| Crystal | Symmetry | System | Theory | Mean atomic volume [A^3/atom] | expt. |
|---|---|---|---|---|---|
| Ru3MnO8 (ruthenium manganese oxide) | C2/m | +3% isotropic strain within the (001) plane | PET-OMat-S (machine-learned potential) | 10.9 | - |
| Cd3Hg2S2Te3 | Cm | +1.5% biaxial strain in the (001) plane | LDA | 29.4 | - |
| HfMoN2 (hafnium molybdenum nitride) | P4/mmm | - | r2SCAN | 10.8 | - |
| 1T-HfS2 | - | -1% isotropic strain within the (0001) plane | LDA | 20.3 | - |
| NbSSe | R3m | - | PBE+D3(BJ) | 19.7 | - |
| simple cubic Bi | - | - | r2SCAN | 34.5 | Bi (R-3m): volume = 35.07 Å³/atom (78 K, diffraction) |
| Cd3Se2Te | P3m1 | +1% biaxial strain in the (0001) plane | bond-order (force field) | 29.9 | - |
| MgCu2-type CaAl2 | - | - | PET-OMat-S (machine-learned potential) | 21.5 | volume = 21.49 Å³/atom (diffraction) |